Calculated properties

Q: What does DFT-HSE06 give for NbRu2Pt in P4/mmm?
A: The theoretical band gap is 0.0 eV.

Q: What does DFT-HSE06 give for cubic LiVIrAl in #216 (in the unit cell of LiTaIrAl)?
A: The theoretical band gap is 0.9 eV.

Q: What does TM give for tetragonal Ti₃Fe₄Ga in #123 (+4.5% equibiaxial strain in (001), other strain components zero)?
A: The theoretical band gap is 0.0 eV.

Q: What does DFT (LDA) give for tetragonal Na₄SrTe₂F₂ in #123 (P = 2 GPa) (remark: doubtful: the gap is so narrow that the bands may be crossed or inverted)?
A: The theoretical band gap is 0.1 eV.

Task: estimate the DFT-HSE06 result for orthorhombic IrCuAl₂ in #67 (-1.6% [010] uniaxial strain).
Answer: theoretical band gap 0.0 eV

Task: estimate the DFT-HSE06 result for monoclinic Sn₂Ge₃STe₄ in #12.
Answer: theoretical band gap 0.4 eV

Q: What does r²SCAN+rVV10 give for trigonal GeAs₄STe₆ in #164 (+1.5% equibiaxial strain in (0001), other strain components zero)?
A: The theoretical band gap is 0.3 eV.

Q: What does DSH give for hexagonal GeI₂ in #186 (in the unit cell of GeAt₂)?
A: The theoretical band gap is 2.9 eV.
Measurements on unstrained GeI2 (P-3m1) find a band gap of 2.59 eV (optical measurement).

Task: estimate the mBEEF result for D019 WIr₃ (-1.6% equibiaxial strain in (11-20)).
Answer: theoretical band gap 0.0 eV

Q: What does DFT-HSE06 give for tetragonal La₄Al₂O in #139 (+2.4% [110]/[001] shear strain)?
A: The theoretical band gap is 0.0 eV.

Task: estimate the HSE06+D3(BJ) result for monoclinic KCl₂ in #12.
Answer: theoretical band gap 3.9 eV

Task: estimate the DFT-PBEsol result for trigonal PbGe₃C₂ in #156 (-2.25% equibiaxial strain in (11-20)).
Answer: theoretical band gap 0.0 eV

Task: estimate the DFT-HSE06 result for trigonal BaVAsO₆ in #149.
Answer: theoretical band gap 2.9 eV

Task: estimate the DFT-PBEsol result for orthorhombic Ba₂SO in #58.
Answer: theoretical band gap 2.0 eV

Q: What does DFT-HSE06 give for trigonal Rh₃Pt₂Ni in #156 (remark: not the ground state)?
A: The theoretical band gap is 0.0 eV.

Task: estimate the SCAN0 result for monoclinic Na₂TlInBr₄ in #10 (P2/m ordering, 46% unlike pairs).
Answer: theoretical band gap 4.0 eV

Task: estimate the DFT-r2SCAN result for rhombohedral Mg₂Cd₅Te₇ in #160 (+1.5% equibiaxial strain in (0001)).
Answer: theoretical band gap 1.4 eV

Q: What does vdW-DF3-opt2 give for orthorhombic CS₂ in #62 (P = 2 GPa)?
A: The theoretical band gap is 2.1 eV.

Task: estimate the DFT-HSE06 result for cubic V₃Co in #223 (+2% equibiaxial strain in (110)).
Answer: theoretical band gap 0.0 eV

Task: estimate the TASK result for orthorhombic Al₅P₂Bi₃ in #44 (in the unit cell of Al₅P₂Sb₃).
Answer: theoretical band gap 0.5 eV

Task: estimate the rMGGAC result for AgInSb in R3m.
Answer: theoretical band gap 0.0 eV

Task: estimate the DFT (LDA) result for MgZnO2 in Pmn21.
Answer: theoretical band gap 1.7 eV
As measured, Mg0.5Zn0.5O (alloy) has a band gap of 4.5 eV (film).

Q: What does HSEsol give for orthorhombic Ru₆Al₅Si in #65?
A: The theoretical band gap is 0.0 eV.

Task: estimate the EV93 result for triclinic In₃GaAl₂N₆ in #1.
Answer: theoretical band gap 1.1 eV